Computed values

We ran optB88-vdW on hexagonal W2NbTaS8 (P-6m2, hexagonal) and found that its D(E) averaged from about 0.4 eV below to about 0.4 eV above EF is 0.361 states/eV per atom.
We ran PBEsol on a neutral Eu-on-Bi antisite in EuBi2O4Br (P4/mmm) (32-atom cell) and found that its mean outward relaxation of the nearest neighbours around the defect is 0.047 Å and its largest atomic shift in the host crystal is 0.099 Å.
When V(Al)^{×} (site 2 of 2) in tetragonal Al2Ga3In3P8 (P-4, tetragonal) (32-atom cell, from the pure elements) is calculated with r2SCAN+D3(BJ), the ΔEf is 5.40 eV.
When Sr(In)^{×} in tetragonal AlIn2MgSr (I-4m2, tetragonal) (25-atom cell, from the pure elements) is calculated with r2SCAN+SOC (remark: doubtful: it includes the strain energy of another functional's geometry), the ΔEf is 2.60 eV.
We ran PBEsol on a (110)-oriented surface of tetragonal Y5Te (P4/mmm, tetragonal) (13.4 Å film) and found that its D(E) averaged from about 0.2 eV below to about 0.2 eV above EF is 1.403 states/eV per atom.
We ran r²SCAN on monoclinic W4SiSe7 (C2/m, monoclinic) (middle pair) (remark: doubtful: it includes the strain energy of another functional's geometry) and found that its pair interaction energy (negative = attractive) is -0.316 eV.
When orthorhombic Pd6TiHf2Zr3 (Cmmm, orthorhombic) is calculated with PET-MAD-S 1.6 (machine-learned potential), the cell volume per atom is 18.2 Å^3/atom.
We ran PBEsol on Ti(Al) (site 3 of 3) in triclinic Al3InZn2O8 (P1, triclinic) (1 in 6) (remark: doubtful) and found that its net spin magnetic moment per cell is 0.489 Bohr magnetons and its largest atomic spin magnetic moment is 0.383 Bohr magnetons.
When a (11-20)-oriented surface of rhombohedral Zn2Zr3Sc2 (R3m, rhombohedral) (4.8 Å film) is calculated with r2SCAN+SOC, the vacuum work function is 3.64 eV.
When a (110)-oriented surface of cubic WV3 (Fm-3m, cubic) (4.3 Å film) is calculated with r2SCAN+SOC, the D(E) averaged from about 0.2 eV below to about 0.2 eV above EF is 1.494 states/eV per atom.
When a (11-20)-oriented surface of rhombohedral Al3CuTi4 (R3m, rhombohedral) (7.1 Å film) is calculated with r²SCAN, the mean nearest-neighbour (NN) spacing is 2.654 Å, the distance between the top and bottom atomic planes of the slab is 5.777 Å and the shortest nearest-neighbor distance is 2.369 Å.
When a (100)-oriented surface of orthorhombic BiSrLi (Pnma, orthorhombic) (12.1 Å film) is calculated with r²SCAN (remark: doubtful: the cells may differ in a second way, such as a distortion that only some of them made, so their differences needn't come from the stated change), the calculated minimum direct energy gap is 0.770 eV.
When a nanosheet of monoclinic TlLiCl4 (C2/m, monoclinic) (1 layer) is calculated with LDA, the electron affinity is 5.65 eV.
We ran PBEsol on monoclinic ordered Cd0.25Zn0.75S (Cm, monoclinic) and found that its calculated Eg is 1.70 eV. In experiments on Cd0.25Zn0.75S (alloy, P63mc), the band gap is 3.2 eV (film, optical absorption).
We ran r²SCAN on Ge(In) (site 3 of 4) in monoclinic ordered InTe0.25S0.75 (Pm, monoclinic) (6.25% Ge) and found that its a is 4.862 Å, its lattice constant b is 4.065 Å, its c is 10.95 Å, its ⟨dNN⟩ (dopant site, 4-fold coordination) is 2.713 Å and its ΔV/V (per-atom volumes) is -0.964 %.
When v(Se)^{×} (site 2 of 4) in triclinic VWS2Se2 (P1, triclinic) (24-atom cell, from the pure elements) is calculated with r2SCAN-L (remark: doubtful: it includes the strain energy of another functional's geometry), the ΔEf is 2.42 eV.